Compound; Space group; System; lab value; Theory; Remark; Result
trigonal Al3As2Se; P-3m1; -; -; SevenNet-l3i5 (machine-learned potential); -; K_0 80 GPa
trigonal In2AlPAs2; P3m1; under an applied pressure of 3 GPa; -; PET-OMat-S+D3(BJ) (machine-learned potential); -; mean atomic volume 24.5 Å3/atom
trigonal Ba2SrZr2TiO9; P-3m1; same cell size and shape as Ba2SrZr2PbO9; -; GGA-PBEsol; -; theoretical smallest direct gap 2.575 eV
monoclinic intermetallic W5Mo7; P2/m; (001) in-plane biaxial strain of +2%, no out-of-plane cell relaxation; -; r²SCAN; doubtful; density of states N(E) averaged over approximately E_F ± 0.4 eV 0.512 states/eV per atom
TaRuFeTl; F-43m; -; -; HISS; -; "aggregate compressional wave velocity V_P 5.188 km/s; aggregate shear-wave velocity V_S 2.889 km/s; Θ_D (elastic) 386.4 K"
tetragonal MgGa2Te4 (magnesium gallium telluride); I422; -; -; r²SCAN; -; "a 7.943 Å; lattice parameter c 6.657 Å; crystallographic density D_x 5.331 g/cm3; average nearest-neighbor distance ⟨d_NN⟩ 2.738 Å; min. Te–1NN distance 2.636 Å; longest Te bond length in the first coordination shell 2.636 Å"
orthorhombic Cu2HgSiO4; Pmn21; uniaxial strain ∥ [010]: -2.25%; -; BEEF-vdW; -; mean atomic volume 12.7 Å3/atom
trigonal SnSi5 (tin silicide); P-3m1; -; -; SCAN; -; density of states N(E) averaged over approximately E_F ± 0.4 eV 0.195 states/eV per atom
tetragonal BiSbO4; I41/amd; -; -; r²SCAN; -; "elastic constant C13 89.56 GPa; elastic constant C33 251.9 GPa; elastic constant C44 37.30 GPa; ν (Hill average) 0.361; aggregate compressional wave velocity V_P 4.967 km/s; aggregate shear-wave velocity V_S 2.316 km/s"
K2Sn4SeS7; P1; -; -; EV93; -; conduction-band effective mass 0.85 m_0
tetragonal intermetallic Ti5Ta4Cu; P4/mmm; -; -; MACE-MPA-0 (machine-learned potential); -; mean atomic volume 17.0 Å3/atom
trigonal Cs3RbLi2BiAs; P3m1; -; -; HSE; doubtful: it relaxed to a cell whose proportions differ from the given one's by over 8%; formation energy -0.40 eV atom⁻¹
monoclinic C5FeS5; C2/c; -; -; r²SCAN; -; conduction-band effective mass 3.13 m_0
tetragonal KInSe2 (potassium indium selenide); I-42d; -; KInSe2 (C2/c): volume = 31.17 Å³/atom (diffraction); HSE; -; mean atomic volume 33.5 Å3/atom
monoclinic Pb3Zn3S2Se4; Cm; -; -; MACE-MPA-0 (machine-learned potential); -; mean atomic volume 29.4 Å3/atom
cubic intermetallic MnCo2Al; Pm-3m; -; MnCo2Al (B2, Pm-3m): saturation moment per atom = 0.72 μB (film, 298 K, Brillouin light scattering); WC; -; magnetic moment 1.02 Bohr magnetons per atom
CS2; P42/mnm; at 3 GPa; -; r2SCAN+D3(BJ); -; theoretical smallest direct gap 2.617 eV
trigonal KLaFeCl6 (potassium lanthanum iron chloride); P312; -; -; r²SCAN; -; largest atomic spin magnetic moment 3.616 μB
hexagonal intermetallic YNiPb; P63/mmc; -; -; SevenNet-0 (machine-learned potential); without LO-TO splitting; highest phonon wavenumber at q = 0 (without LO–TO splitting) 169 cm⁻¹
tetragonal intermetallic MnFeZn2; I4/mmm; under an applied pressure of 3 GPa; -; r2SCAN+rVV10; -; "density of states N(E) averaged over approximately E_F ± 0.2 eV 0.485 states/eV per atom; mean magnitude of the group velocity on the Fermi surface 5.237 10⁵ m/s; near-E_F spin polarization -50.68 %; largest atomic spin magnetic moment 3.492 μB"
orthorhombic Sr2Os4GeP3; Amm2; under an applied pressure of 6 GPa; -; N12; -; density of states N(E) averaged over approximately E_F ± 0.2 eV 0.364 states/eV per atom
trigonal Co2Ga2Ge (cobalt gallium germanide); P-3m1; +2% (0001) biaxial strain; -; GGA-PBEsol; -; "density of states N(E) averaged over approximately E_F ± 0.2 eV 0.720 states/eV per atom; strain energy 10.49 meV/atom; direction-averaged in-plane stress σ_ip (positive for tension) 6.239 GPa"
tetragonal AgNi2VS4 (silver nickel vanadium sulfide); P-42m; (001) in-plane biaxial strain of +2%, no out-of-plane cell relaxation; -; GGA-PBEsol; -; direction-averaged in-plane stress σ_ip (positive for tension) 2.227 GPa
rhombohedral In3Al2P5 (indium aluminum phosphide); R3m; -2% (11-20) biaxial strain; In3Al2P5 (alloy, P63mc): band gap = 2.23 eV (nanostructure, 300 K, photoluminescence); HSE; -; theoretical smallest direct gap 2.111 eV